First-principles data

When CsRbSn2I6 in Fm-3m, #225 (element: Rb) is calculated with PET-MAD, harmonic (on a structure that the potential relaxed and DFT didn't), the wavenumber of the lowest-lying q = 0 optical phonon computed with an ML potential (negative for an unstable mode) is -26 cm⁻¹, the highest Γ-point phonon frequency without LO-TO splitting (machine-learning potential) is 126 cm⁻¹, the MLIP-predicted frequency of the softest cell-doubling mode (negative for an unstable mode) is -24 cm⁻¹, the largest imaginary phonon frequency from a machine-learning potential (given as negative, 0 if none) is -26 cm⁻¹ and the highest phonon wavenumber calculated with a machine-learning force field is 155 cm⁻¹.
We ran PET-MAD, harmonic (on a structure that the potential relaxed and DFT didn't) on RbBe2F5 in R3, #146 and found that its wavenumber of the lowest-lying q = 0 optical phonon computed with an ML potential (negative for an unstable mode) is 76 cm⁻¹, its highest Γ-point phonon frequency without LO-TO splitting (machine-learning potential) is 1016 cm⁻¹, its MLIP-predicted frequency of the softest cell-doubling mode (negative for an unstable mode) is 11 cm⁻¹, its largest imaginary phonon frequency from a machine-learning potential (given as negative, 0 if none) is 0 cm⁻¹, its highest phonon wavenumber calculated with a machine-learning force field is 1092 cm⁻¹ and its MLIP-predicted mean phonon wavenumber is 385 cm⁻¹.
When As2O3 in P212121 is calculated with PET-MAD, harmonic (on a structure that the potential relaxed and DFT didn't), the wavenumber of the lowest-lying q = 0 optical phonon computed with an ML potential (negative for an unstable mode) is 20 cm⁻¹, the highest Γ-point phonon frequency without LO-TO splitting (machine-learning potential) is 803 cm⁻¹, the MLIP-predicted frequency of the softest cell-doubling mode (negative for an unstable mode) is 14 cm⁻¹ and the highest phonon wavenumber calculated with a machine-learning force field is 806 cm⁻¹. Measurements on As2O3 (P21/c) find a highest zone-centre phonon of 814 cm⁻¹ (Raman).
We ran PET-MAD, harmonic (on a structure that the potential relaxed and DFT didn't) on GeNF in Iba2, #45 (element: N) and found that its wavenumber of the lowest-lying q = 0 optical phonon computed with an ML potential (negative for an unstable mode) is 39 cm⁻¹, its highest Γ-point phonon frequency without LO-TO splitting (machine-learning potential) is 899 cm⁻¹, its MLIP-predicted frequency of the softest cell-doubling mode (negative for an unstable mode) is 21 cm⁻¹, its largest imaginary phonon frequency from a machine-learning potential (given as negative, 0 if none) is 0 cm⁻¹, its highest phonon wavenumber calculated with a machine-learning force field is 938 cm⁻¹ and its MLIP-predicted mean phonon wavenumber is 406 cm⁻¹.